Simulation summary

Al5CoRu5Mo (#119) | PBEsol | atomic volume: 13.1 Å3/atom
ULi2O3 (#12) | PBEsol (remark: doubtful) | density of states N(E) averaged over approximately E_F ± 0.4 eV: 0.553 states/eV per atom | degree of spin polarisation around E_F: 97.44 % | maximum local spin moment: 1.488 μ_B
InPd3Mg4 (#123) | rSCAN | density of states N(E) averaged over approximately E_F ± 0.2 eV: 0.320 states/eV per atom
Mo3HfN4 (#12), -3% [001] uniaxial strain, lateral dimensions fixed | r²SCAN | average nearest-neighbor distance: 2.157 angstrom | shortest bond length from Hf to its first coordination sphere: 2.201 angstrom | distance from Hf to its farthest first-shell neighbor: 2.227 angstrom
C5H5NO3S (#14), at 2 GPa | TASK | average electron effective mass: 2.01 m₀
GaZr4SiC2 (#187) | PET-OMat-S (machine-learned potential) | lowest zone-centre optic mode frequency (negative when imaginary): 69.37 1/cm
B2Sb3N4P (#119) | r²SCAN | atomic volume: 13.7 Å3/atom
SnSe, ultrathin sheet, +1.5% equibiaxial in-plane strain | r²SCAN (remark: doubtful: it relaxed to a cell whose proportions differ from the given one's by over 8%) | CBM depth below vacuum: 3.22 eV
NiTi3S6 (#148) | PBEsol | atomic volume: 16.0 Å3/atom; vs measured: volume = 16.95 Å³/atom (diffraction)
GdPdSn2 (P4/nmm) | PBEsol | magnetic moment: 1.77 μ_B/atom
Ir2Pd3PtFe2 (#47) | optB88-vdW | magnetic moment: 0.98 μ_B/atom
LiAgGeN2 (P-4m2) | PBEsol | bulk modulus B_0: 114 GPa
In2Co (#70), +1.5% [001] uniaxial strain | HSE06 | density of states N(E) averaged over approximately E_F ± 0.4 eV: 0.437 states/eV per atom | ΔE vs. the undeformed cell: 1.904 meV per atom | longitudinal stress in uniaxial tension (+) or compression (−): 2.260 GPa
Cu5Ag3 (#10), biaxial ε_∥ = -1.5%, (001) plane | r²SCAN (remark: doubtful: the k-mesh, or the interpolation on it, may be too coarse) | density of states N(E) averaged over approximately E_F ± 0.2 eV: 0.277 states/eV per atom
Hf4NbFe5 (P4/mmm), spins alternating (110) planes | MGGAC | magnetic moment: 0.00 μ_B/atom
1T-TiSe2, +0.75% [1-100] uniaxial strain | HSE06+D3(BJ) | calculated band gap E_g: 0.00 eV; vs measured: unstrained TiSe2 (P-3m1): band gap = 0.07 eV